Calculated properties

crystal	space group	case	expt.	theory	result
Bi2CsF7	Fd-3m, cubic	non-spin-polarized	-	DFT (r2SCAN)	V/N 18.8 Å3/atom
double perovskite OsNiCa2O6	-	-	band gap 0.33 eV (polycrystal, transport gap from activated four-probe dc conductivity)	DFT (r2SCAN)	computed electronic band gap 0.00 eV
KCN	R-3m, rhombohedral	-	KCN (cubic, Fm-3m): density 1.52 g/cm³	hybrid DFT (HSE06)	computed direct band gap 6.53 eV; calculated density 1.80 g cm⁻³
ordered Sn0.5Ge0.5Se0.5S0.5	R3m, rhombohedral	-	-	DFT (r2SCAN)	net spin moment 0.00 μB/atom
FeNiLa2O6	C2/m, monoclinic	-	-	PBE+U	formation energy from the elements -2.57 eV atom⁻¹
AlBe2Cl2F5	C2/m, monoclinic	-	-	DFT (r2SCAN)	formation energy from the elements -3.07 eV atom⁻¹
Th3Si2	P4/mbm	-	volume 25.50 Å³/atom (diffraction)	DFT (r2SCAN)	V/N 25.7 Å3/atom
InCdNi4	F-43m, cubic	-	-	DFT (r2SCAN)	V/N 13.4 Å3/atom
Co2Ni3Be	P4/mmm	j: 0.78, double counting: fixed, kelvin: 600	-	PBEsol+DMFT at 600 K with J = 0.78 eV and a fixed double counting	magnetic-ion contribution to the states at the poorer edge of the DMFT gap (0 if there is no gap or a wide band sets it) 0.0 %
Te6BrCl2	Cm, monoclinic	-	-	r2SCAN+rVV10	formation energy from the elements -0.28 eV atom⁻¹
CrCaHO2	P42/mnm, tetragonal	-	-	r2SCAN+rVV10	V/N 10.4 Å3/atom
ZrFeP	Pnma	no spin	-	DFT (r2SCAN)	computed electronic band gap 0.00 eV
Cd2PdLa	Cmcm, orthorhombic	-	-	the RPA on formation and cohesion (on PBEsol's orbitals)	compound formation energy from RPA total energies -0.59 eV atom⁻¹
AsCl9	C2/c, monoclinic	-	-	r2SCAN+D3	formation energy from the elements -0.42 eV atom⁻¹
YCs2IO6	Fm-3m, cubic	-	-	DFT (PBE)	calculated density 6.06 g cm⁻³; energy relative to the most stable decomposition products 109 meV atom⁻¹; cohesive energy of the solid 4.06 eV atom⁻¹
AlLiSi2O6	Ibam, orthorhombic	-	-	DFT (r2SCAN)	net spin moment 0.00 μB/atom
Pt2Mo	Immm, orthorhombic	-	-	DFT (PBE)	bulk modulus 274 GPa
Rh3LaB2	P6/mmm, hexagonal	non-spin-polarized	Rh3LaB2 (P6/mmm): volume 13.63 Å³/atom (diffraction)	DFT (r2SCAN)	V/N 13.6 Å3/atom
PbLiBrF2	P4mm, tetragonal	-	-	r2SCAN+rVV10	formation energy from the elements -2.32 eV atom⁻¹
Rb3Cu2Sn2Cl13	Pmm2	-	-	hybrid DFT (HSE06)	computed electronic band gap 1.17 eV
Al7Ga5O18	P1, triclinic	-	-	DFT (r2SCAN)	calculated density 5.10 g cm⁻³; energy relative to the most stable decomposition products 14 meV atom⁻¹; cohesive energy of the solid 5.80 eV atom⁻¹
ordered SrSe0.5S0.5	R-3m, rhombohedral	-	-	DFT (r2SCAN)	formation energy from the elements -2.41 eV atom⁻¹
LiHS	Cmc21, orthorhombic	-	LiHS (Ama2): volume 15.90 Å³/atom (diffraction)	DFT (r2SCAN)	V/N 15.2 Å3/atom
BaB2OF6	C2/c	-	-	DFT (PBE)	computed electronic band gap 6.37 eV